Computed values

SrCo$_6$Ga$_{12}$ [R-3m] by r²SCAN => atomic volume 15.2 Å3/atom
MgRhIrO$_6$ [P-31c] by r²SCAN => atomic volume 10.2 Å3/atom
Sc$_8$PdAg$_2$ [C2/m] by r²SCAN => atomic volume 21.8 Å3/atom
Cs$_3$Co(NO$_2$)$_6$ (cesium cobaltinitrite) [Fm-3] by r²SCAN+U => atomic volume 16.1 Å3/atom
V12AuGe3 [Pmmm] by r²SCAN => atomic volume 13.7 Å3/atom
KMn$_2$Ti$_2$O$_7$ [Imm2] by r²SCAN+U => atomic volume 12.6 Å3/atom
YPtSi [Pnma] by r²SCAN => atomic volume 18.6 Å3/atom
Cs2NaYSb2 [Ibam] by r²SCAN+rVV10 => atomic volume 41.3 Å3/atom
Sr$_3$Pd$_2$O$_6$ [C2/c] by r²SCAN => atomic volume 14.1 Å3/atom
YCo$_3$Sn$_2$ [P6/mmm] by r²SCAN => atomic volume 17.5 Å3/atom
BaTm$_2$NiO$_5$ [Pnma] by r²SCAN+U => atomic volume 13.1 Å3/atom [measured: volume = 13.37 Å³/atom (diffraction)]
YZrTi [Pmmn] by r²SCAN => atomic volume 24.1 Å3/atom
LaNiIrGa$_2$ [P4/nmm] by r²SCAN => atomic volume 18.0 Å3/atom
C12H14N6Ni [P-1] by r²SCAN+rVV10 => atomic volume 9.7 Å3/atom [measured: volume = 10.25 Å³/atom (293 K, diffraction)]
AgPu(SO4)2 [C2/m] by r²SCAN+U => atomic volume 14.3 Å3/atom
CaCu$_3$Ge [Cmcm] by r²SCAN => atomic volume 16.7 Å3/atom